C22H12N2O2S [No. 2] (at 2 GPa) was studied in optB88-vdW, where its calculated energy band gap equals 0.75 eV.

Within rSCAN, ZrIrSi [No. 62] (remark: doubtful: it includes the strain energy of another functional's geometry) is found to have a ΔEf of -1.21 eV/atom.

Within HSE06, Re2GaC [No. 187] is found to have a calculated energy band gap of 0.00 eV.

Within r²SCAN, TaCu2In [No. 123] is found to have a mean atomic volume of 15.6 Å³/atom.

Y4CuZn [No. 123] was studied in r²SCAN, where its ΔEf equals -0.19 eV/atom.

Fe7Ge [No. 139] was studied in PET-OMat-S (machine-learned potential), where its ΔEf equals 0.02 eV/atom.

Within PET-OMat-S (machine-learned potential), Na2HgMnCl6 [No. 146] (remark: without LO-TO splitting) is found to have a highest phonon wavenumber at q = 0 (without LO–TO splitting) of 228 1/cm.

Within vdW-DF2, Hf2VS6 [No. 148] (at 2 GPa) is found to have a net magnetization of 0.12 Bohr magnetons per atom.

Within GFN1-xTB (tight binding), gamma-Si3N4 (-1.5% biaxial strain in the (111) plane) is found to have a calculated energy band gap of 4.45 eV. Measurements on unstrained Si3N4 (cubic spinel, Fd-3m) find a band gap of 4.8 eV (powder, soft X-ray absorption and emission spectroscopy).

Within PET-OMat-S (machine-learned potential), NpAlGa [No. 156] is found to have a G_Hill of 44.38 GPa, a polycrystalline Young's modulus (Hill) of 112.7 GPa, a maximum zone-centre vibrational frequency of the computational cell of 287.3 1/cm, an E − E(P6/mmm order, 20% unlike pairs) of -2.985 meV atom⁻¹, a Voigt-Reuss-Hill Poisson ratio ν_VRH of 0.270 and a polycrystalline longitudinal sound velocity of 3.800 km/s.

Within PBEsol, alpha-WO3 [No. 130] (-1.5% uniaxial strain along [001]) is found to have a distance from oxygen to the closest atom in its first coordination shell of 1.780 Å and a maximum distance from O to its first-shell neighbors of 1.903 Å.

Within SevenNet-l3i5 (machine-learned potential), SrHfTeO6 [No. 149] is found to have a G_Hill of 40.74 GPa, a polycrystalline Young's modulus (Hill) of 105.5 GPa, a c11 of 201.2 GPa, a c12 of 100.8 GPa, a c13 of 43.92 GPa and a c33 of 87.06 GPa.

Cs2MgI4 [No. 11] was studied in r²SCAN, where its wavenumber of the lowest-lying optical phonon at the Brillouin zone centre (negative if imaginary) equals 13.36 1/cm.

Within HSE06+D3(BJ), W2SSeTe2 [No. 156] is found to have a calculated direct band gap of 1.508 eV.

Within HSE06, CaN6 [Fddd] (-3.6% biaxial strain in the (100) plane) is found to have a unit-cell edge length a of 6.098 Å, a b of 10.70 Å, a c of 11.04 Å, a calculated density of 2.290 g cm⁻³, an average nearest-neighbor distance of 1.356 Å and a distance from calcium to the closest atom in its first coordination shell of 2.487 Å. In the lab, CaN6 (Fddd) shows a = 5.954, b = 11.036, c = 11.331 Å (single crystal, single-crystal X-ray diffraction, on the paper's own axes). In the lab, unstrained CaN6 (Fddd) shows a density of 2.2 g/cm³.

Within r²SCAN, CoPt2Ni9 [No. 123] (+1.6% uniaxial strain along [100]) is found to have a mean density of states in a window of roughly ±0.4 eV centred on EF of 1.103 states/eV per atom, a spin polarization P close to the Fermi level of -71.82 %, a highest spin moment of any atom of 2.052 μ_B, a strain-induced change in total energy of 1.575 meV atom⁻¹ and an axial stress under uniaxial loading (tensile positive) of 2.838 GPa.